Calculated properties

ZrTiO4 in C2/m, (100) surface, 10.1 Å film
functional: revPBE
calculated minimum direct band gap: 2.114 eV
experiment: bulk ZrTiO4 (alloy, Pbcn): band gap 3.65 eV (diffuse reflectance at room temperature)

trigonal Te in P3121, (0001) surface, 7.9 Å film
functional: HSEsol
calculated energy gap: 0.00 eV
experiment: bulk Te (P3121): band gap 0.33 eV (0 K, direct)

VW2Si6 in C2/m
functional: DFT-PBEsol
lattice constant a: 11.89 Å
b-axis length: 4.489 Å
lattice constant c: 4.498 Å
crystal density: 8.273 g/cc
mean nearest-neighbor separation: 2.542 Å
conventional unit-cell parameter β: 101.0 °

hexagonal La2O2S(11-20) surface, film 6.1 angstroms in thickness
functional: SevenNet-0 (machine-learned potential)
E_surf: 0.84 J m-2

monoclinic TiGe2O6(001) surface in C2, film 5.9 angstroms in thickness
functional: DFT-PBE
mean nearest-neighbor separation: 1.715 Å
z_max − z_min of the slab's atomic positions: 4.651 Å
minimum distance between any two atoms: 1.646 Å

trigonal ordered Cd0.5Zn0.5Te in P3m1
functional: DFT-PBEsol
E_f: -0.37 eV/atom

orthorhombic NiFeB2(110) surface in Amm2, film 6.2 angstroms in thickness
functional: CHGNet 0.3.0 (machine-learned potential)
E_surf: 1.13 J m-2

α-quartz SiO2
functional: Tersoff (force field)
volume: 13.7 Å³ per atom
experiment: volume 12.56 Å³/atom (diffraction)